Calculated properties

AlB2-type vanadium diboride (P6/mmm)
functional: AM05
lattice constant a: 2.980 Å
lattice constant c: 2.976 Å
experiment: a = 2.998, c = 3.057 Å (AlB2 type)

SrCrO4 (P21/c)
functional: rVV10
volume: 14.6 Å³ per atom
experiment: volume 14.26 Å³/atom (diffraction)

hexagonal Laves phase NbFe2
functional: B3LYP
lattice constant a: 4.991 Å
lattice constant c: 8.068 Å
experiment: a = 4.83, c = 7.89 Å (C14)

zircon-type yttrium orthovanadate
functional: revPBE+D3
remark: the highest of several in any direction
LO phonon at Γ: 940 cm⁻¹

scheelite-type SrMoO4 (I41/a)
functional: HSEsol
volume: 14.2 Å³ per atom
experiment: volume 14.64 Å³/atom (298 K, diffraction)

rock-salt strontium selenide (Fm-3m)
functional: rev-vdW-DF2
formation energy: -2.14 eV per atom
experiment: formation enthalpy -385.8 kJ/mol (298 K)

monoclinic lithium metaborate
functional: SCAN
formation energy: -2.58 eV per atom
experiment: formation enthalpy -246.7 kcal/mol (298 K)

cubic Laves phase LaAl2 (Fd-3m)
functional: RPBE
bulk modulus: 64 GPa
experiment: bulk modulus 69 GPa

zinc-blende indium antimonide
functional: r²SCAN+rVV10
remark: from a repeat of the vibrations alone
TO phonon at Γ: 178 cm⁻¹
experiment: zone-centre TO phonon 186 cm⁻¹

γ-Ni31Si12
functional: revPBE+D3
bulk modulus: 228 GPa

cubic boron arsenide (F-43m), on the r2SCAN structure
functional: DD-r²SCANH with spin-orbit coupling
calculated least direct gap: 3.81 eV
experiment: smallest direct gap 4.12 eV (zinc blende, 300 K, spectroscopic ellipsometry)

orthorhombic barium iron fluoride BaFeF4 (Cmc21)
functional: r²SCAN+rVV10
volume: 14.8 Å³ per atom
experiment: volume 15.33 Å³/atom (diffraction)

galenobismutite (PbBi2S4)
functional: BEEF-vdW
remark: it relaxed far from the starting structure
volume: 27.3 Å³ per atom
experiment: volume 25.19 Å³/atom (diffraction)

tellurium-I
functional: r²SCAN+D3
volume: 34.4 Å³ per atom
experiment: volume 33.99 Å³/atom (diffraction)

orthorhombic cesium cerium cadmium selenide CsCeCdSe3 (Cmcm)
functional: r²SCAN+rVV10
cohesive energy: 4.04 eV per atom

antifluorite lithium telluride
functional: rev-vdW-DF2
calculated band gap: 2.46 eV

orthorhombic Fe1 La4 S10 Sb2 (Pbcm)
functional: B3LYP
spin moment of Fe: 3.33 μB

tetragonal calcium carbide (I4/mmm)
functional: vdW-DF-cx
formation energy: -0.05 eV per atom
experiment: formation enthalpy -62.7 kJ/mol (298 K)

tetragonal intermetallic RuIn3 (P42/mnm)
functional: DFT-PBEsol
volume: 22.1 Å³ per atom

diamond cubic silicon (Fd-3m)
functional: r²SCAN+D3
static dielectric constant: 11.7
experiment: static permittivity 11.9 (DC)

nitinol austenite
functional: DFT-r2SCAN
isotropic shear modulus: 34.7 GPa
isotropic Young's modulus: 97.7 GPa
elastic constant C11: 205 GPa
elastic constant C33: 205 GPa
elastic constant C44: 46.1 GPa
elastic constant C66: 46.1 GPa
experiment: Young's modulus 83 GPa (austenite, approximate value), C11 180 GPa (B2), C44 40 GPa (B2); TiNi (phase not stated): shear modulus 27 GPa (parent (austenite) phase)

cubic intermetallic HoRh2 (Fd-3m)
functional: LAK
lattice constant a: 7.586 Å
experiment: a = 7.425 Å (diffraction)

orthorhombic europium gallium selenide EuGa2Se4 (Fddd)
functional: DFT-PBEsol
lattice constant a: 12.706 Å
lattice constant b: 20.976 Å
lattice constant c: 21.193 Å
experiment: a = 12.736, b = 21.336, c = 21.579 Å (diffraction, on the paper's own axes)

cubic cesium sodium bismuth chloride (Fm-3m)
functional: optB86b-vdW
formation energy: -1.83 eV per atom